[rVV10] Hf4NbS8Te2 (space group P3m1), -1% axial strain in the [11-20] direction: average volume per atom = 23.6 Å³/atom
[r²SCAN] Ca2MnSe3 (space group Cmcm), in the ferromagnetic phase: hole conductivity effective mass (directional harmonic mean) = 0.725 m_e, maximum site-projected spin moment = 4.289 μ_B
[MACE-MPA-0 (machine-learned potential)] In3GaGe4O14 (space group R-3m): E_f = -1.75 eV/atom
[PET-MAD-S 1.6 (machine-learned potential)] CaLaSe2 (space group P4/mmm): elastic tensor component C44 = 21.99 GPa, Hill-averaged Poisson ratio = 0.276, polycrystalline longitudinal sound velocity = 4.655 km/s, aggregate shear-wave velocity VS = 2.591 km/s, Debye characteristic temperature from elastic data = 285.0 K
[PBEsol] Rh6PdPt (space group Cmmm): E_f = 0.02 eV/atom
[r²SCAN] La8Sb3As2S3 (space group C2/m), +0.5% axial strain in the [001] direction: average volume per atom = 30.5 Å³/atom
[MS1] AgHF2 (space group P63/mmc), +1.6% biaxial strain in the (0001) plane: energy difference ΔE with respect to the unstrained lattice = 0.505 meV atom⁻¹, mean in-plane stress σ∥ (positive = tensile) = 0.454 GPa
[LDA] Ag3Cu3Sn2 (space group R3m), 4.5 GPa: near-Fermi-level density of states (DOS, window half-width ≈ 0.2 eV) = 0.216 states/eV per atom
[PBEsol] SmYCo (space group Immm), (100) biaxial strain, ε = -0.5% (remark: doubtful): maximum first-shell Y–neighbour separation r_max = 2.754 Å, εzz (z normal to the (100) plane) = 0.336 %
[PBEsol] Ag8Cu (space group P-3m1): near-Fermi-level density of states (DOS, window half-width ≈ 0.2 eV) = 0.267 states/eV per atom
[PBEsol] TiFeSi2 (space group Fm-3m), on the lattice of MnFeSi2: elastic tensor component C44 = 39.80 GPa, maximum site-projected spin moment = 1.003 μ_B, Hill-averaged Poisson ratio = 0.464, polycrystalline longitudinal sound velocity = 7.629 km/s
[PBEsol] V2CO (space group P63/mmc), under +1.2% shear between [0001] and [1-100]: near-Fermi-level density of states (DOS, window half-width ≈ 0.2 eV) = 0.616 states/eV per atom, energy difference ΔE with respect to the unstrained lattice = 0.399 meV atom⁻¹, shear stress = 1.164 GPa
[PET-OMat-S (machine-learned potential)] Nb2WGe2 (space group P4/mbm): E_f = -0.18 eV/atom
[PET-OMat-S (machine-learned potential)] Y2RuZnC (space group P4/mmm): compression modulus = 106 GPa
[HSE12] PdSiSe (space group Pca21), in the unit cell of PdSiS: calculated energy gap = 0.88 eV
[r²SCANh] LiNbO3 (space group R-3c), on the lattice of LiUO3: calculated energy gap = 2.90 eV; vs lab value: unstrained LiNbO3 (trigonal, R3c): band gap = 4.2 eV (single crystal)
[DD-RSH-CAM] CaO: calculated energy gap = 6.98 eV; vs lab value: band gap = 7.0 eV (NaCl type, approximate value)
[HSE06+D3(BJ)] HfSn2S6 (space group C2/m): calculated energy gap = 1.59 eV
[r²SCAN] AlGeTaO6 (space group P42nm): calculated energy gap = 2.58 eV
[PBEsol+SOC] La2Y2Ge2O (space group I4/mmm): near-Fermi-level density of states (DOS, window half-width ≈ 0.2 eV) = 0.984 states/eV per atom
[r²SCAN] K4Cd4As2BiSb (space group I4mm), (110) biaxial strain, ε = -3.6%: energy difference ΔE with respect to the unstrained lattice = 16.25 meV atom⁻¹, mean in-plane stress σ∥ (positive = tensile) = -2.581 GPa
[LDA] CuGa2Te4 (space group Ama2) (remark: doubtful: it includes the strain energy of another functional's geometry): energy relative to the I-42m ordering = -1.063 meV atom⁻¹
[HSE06] AlGaS2Te (space group Cc): energy relative to the Pmm2 ordering = -0.216 meV atom⁻¹
[LAK] LaAgGa2Al (space group I-4m2): E_f = -0.52 eV/atom
[r²SCAN+D3(BJ)] Br (space group C2/m), 2 GPa: cell parameter a = 6.633 Å, lattice parameter b = 3.840 Å, lattice constant c = 5.065 Å, mass density = 4.510 g/cm³, mean nearest-neighbour distance = 2.319 Å, d_min(Br–first shell) = 2.319 Å; vs lab value: Br (solid, Cmce) at ambient pressure: density = 3.937 g/cm³ (265.9 K, solid at melting point)
[r²SCAN] Hf2SnGeO8 (space group Cmmm): aggregate shear-wave velocity VS = 3.778 km/s, Debye characteristic temperature from elastic data = 554.3 K
[PET-OMat-S (machine-learned potential)] MoSn4 (space group I-42m): average volume per atom = 24.6 Å³/atom
[SCAN+rVV10] NbCu7 (space group Fm-3m): E_f = 0.23 eV/atom
[AM05] BeTe (space group P42/mnm) (remark: doubtful: it includes the strain energy of another functional's geometry): E_f = -0.26 eV/atom
[PBEsol] Sr4BaS5 (space group I4/mmm) (remark: without LO-TO splitting): highest optical phonon frequency at Γ = 262 1/cm
[LDA] C40 VSi2 (space group P6222), +2% [0001] uniaxial strain, lateral dimensions fixed: near-Fermi-level density of states (DOS, window half-width ≈ 0.2 eV) = 0.620 states/eV per atom
[PBEsol] brookite TiO2: average volume per atom = 10.7 Å³/atom; vs lab value: volume = 10.72 Å³/atom (diffraction)